When Mg3Sb2 in P2/m is calculated with r²SCAN, the atomic volume is 28.2 Å3/atom. Experiment gives Mg3Sb2 (P-3m1) a volume of 26.18 Å³/atom (diffraction).
We ran DD-r2SCANH on O$_5$V$_2$ in P4, no. 75 and found that its computed band-gap energy is 3.01 eV. Experiment gives O5V2 (Pmmn) a band gap of 2.23 eV.
When ordered SnTe$_{0.5}$S$_{0.5}$ in Pmn2$_1$, no. 31 (temperature: 900, bands: hse06, carriers: holes, doping: 19) is calculated with phonons at Γ and the response to a field (r2SCAN+rVV10), the static dielectric constant used in AMSET is 32.5 and the effective polar optical phonon energy is 21 meV.
We ran r²SCAN on Ti2V2C3 in Cmmm and found that its atomic volume is 10.7 Å3/atom.
When Al$_2$Re in I4/mmm, no. 139 is calculated with r²SCAN, the atomic volume is 14.4 Å3/atom.
When the orthorhombic SnTi$_3$(110) surface is calculated with r²SCAN, the specific surface energy is 1.51 J m-2.
When the (31-1) surface of Y4ZrRu2N in C2/c is calculated with r²SCAN, the specific surface energy is 1.40 J m-2.
We ran HSE06, with r2SCAN's spin-orbit correction on α-HfMo$_2$O$_8$ and found that its computed photodiode band gap is 4.60 eV.
When Al$_2$CoIrRu$_2$Ti$_2$ in R3m, no. 160 is calculated with r²SCAN, the density ρ is 9.30 g/cm3, the formation energy ΔE$_{cp}$ relative to the most competing phases is 7 meV per atom and the cohesion energy is 6.03 eV per atom.
We ran r2SCAN, harmonic on Ni3SiH in R-3c and found that its min ω$_{opt}$(Γ) (r2SCAN, < 0 if imaginary) is -26 cm-1, its largest vibrational wavenumber at the Brillouin-zone centre (r2SCAN, LO shift omitted) is 957 cm-1, its softest cell-doubling zone-boundary phonon in r2SCAN (imaginary frequencies given as negative) is -36 cm-1, its frequency of the most unstable phonon mode from r2SCAN (negative, or 0 if all modes are stable) is -36 cm-1 and its maximum phonon frequency (r2SCAN) is 957 cm-1.
When Ti3B2C2 in R-3m is calculated with GGA-PBEsol, the bulk modulus K is 262 GPa.
We ran phonons at Γ and the response to a field (r2SCAN) on NaSr2Zr2TaN6 in C2/m (temperature: 300, bands: hse06, carriers: electrons, doping: 19) and found that its static dielectric constant used in AMSET is 305.0 and its effective polar optical phonon energy is 60 meV.
When AuInSn$_2$Te$_8$Zn$_2$ in P$\bar{4}$, no. 81 (temperature: 600, bands: hse06, carriers: electrons, doping: 19) is calculated with phonons at Γ and the response to a field (r2SCAN), the static dielectric constant used in AMSET is 13.6 and the effective polar optical phonon energy is 17 meV.
We ran r²SCAN on BPt$_2$ in P6$_3$/mmc, no. 194 and found that its density ρ is 17.36 g/cm3, its formation energy ΔE$_{cp}$ relative to the most competing phases is 91 meV per atom, its cohesion energy is 6.04 eV per atom and its electronic density of states at the Fermi level N(E$_F$) is 0.60 per eV per atom.
When KSbS2 in Cc is calculated with r2SCAN+rVV10, the formation enthalpy is -0.84 eV per atom.
We ran anisotropic Eliashberg theory in r2SCAN on TiNb2C3 in Immm (spin-orbit: if heavy) and found that its anisotropic Migdal–Eliashberg critical temperature T$_c$ (r²SCAN, SOC-corrected where applicable) is 7.6 K.